Task: estimate the DFT (PBE) result for theta-dinickel silicide.
Answer: cell volume per atom 11.0 Å³/atom
As measured, it has a volume of 10.51 Å³/atom (diffraction).

Q: What does rev-vdW-DF2 give for SnO (tin monoxide) [No. 12]?
A: The density of states N(E) averaged over approximately E<sub>F</sub> ± 0.2 eV is 0.160 states/eV per atom.

Task: estimate the vdW-DF-cx result for TaSi<sub>3</sub>C<sub>3</sub>Sn [No. 160].
Answer: cell volume per atom 13.4 Å³/atom

Task: estimate the LDA (VWN) result for RbFeF3 [Pm-3m] (remark: not the ground state).
Answer: theoretical energy band gap 0.00 eV

Task: estimate the DFT (PBE) result for GaAl2Sb2As [Imm2] (+1.5% biaxial strain in the (001) plane).
Answer: theoretical energy band gap 0.38 eV

Q: What does SevenNet-l3i5 (machine-learned potential) give for Mn<sub>2</sub>SeTe [No. 187] (-3.6% [0001] uniaxial strain, lateral dimensions fixed)?
A: The energy difference ΔE with respect to the unstrained lattice is 4.040 meV/atom and the uniaxial tensile stress (negative in compression) is -1.712 GPa.

Q: What does PET-MAD-S 1.6 (machine-learned potential) give for InGaO<sub>3</sub> [No. 155] (biaxially strained by +2% in the (0001) plane)?
A: The energy difference ΔE with respect to the unstrained lattice is 10.90 meV/atom and the mean in-plane stress (negative in compression) is 7.678 GPa.

Task: estimate the DFT (r2SCAN) result for Pd<sub>5</sub>NiGe<sub>3</sub> [No. 38] (biaxially strained by -1.6% in the (001) plane).
Answer: density of states N(E) averaged over approximately E<sub>F</sub> ± 0.2 eV 0.225 states/eV per atom, energy difference ΔE with respect to the unstrained lattice 4.277 meV/atom and mean in-plane stress (negative in compression) -2.908 GPa

Q: What does optB88-vdW give for HfZr<sub>3</sub>O<sub>8</sub> [No. 25] (biaxially strained by +0.8% in the (100) plane)?
A: The theoretical energy band gap is 4.16 eV.

Task: estimate the DFT (PBEsol) result for Pb2HfSnO6 [P4/mmm] (at 10 GPa).
Answer: cell volume per atom 13.0 Å³/atom

Task: estimate the DFT (PBEsol) result for ScGaN<sub>2</sub> [No. 166] (keeping the ScAlN<sub>2</sub> lattice).
Answer: average nearest-neighbor distance ⟨d<sub>NN</sub>⟩ 2.122 Å and average nearest-neighbor distance at the 6-coordinate Ga site 2.108 Å

Q: What does HSE06@PBE give for SnGeS2 [Pmn21]?
A: The theoretical lowest direct band-gap energy E<sub>dir</sub> is 1.601 eV.

Q: What does MEAM (force field) give for L11 CoPt (uniaxial strain ∥ [0001]: -1.5%)?
A: The energy difference ΔE with respect to the unstrained lattice is 2.268 meV/atom and the uniaxial tensile stress (negative in compression) is -3.535 GPa.

Q: What does DFT (r2SCAN) give for Cu3PSe4 [Pmn21] (-1% biaxial strain in the (100) plane)?
A: The maximum first-shell bond length around selenium is 2.439 Å and the out-of-plane strain ε<sub>⊥</sub> for the (100) orientation is 0.887 %.

Q: What does rigid-ion Morse (force field) give for cubic BaTiO3 [Pm-3m] (-2.4% biaxial strain in the (001) plane)?
A: The energy difference ΔE with respect to the unstrained lattice is 10.42 meV/atom and the mean in-plane stress (negative in compression) is -5.633 GPa.

Q: What does HSE06@PBE give for GeY<sub>2</sub>S<sub>4</sub> [No. 119] (uniaxial strain ∥ [001]: +1.5%)?
A: The theoretical lowest direct band-gap energy E<sub>dir</sub> is 1.996 eV.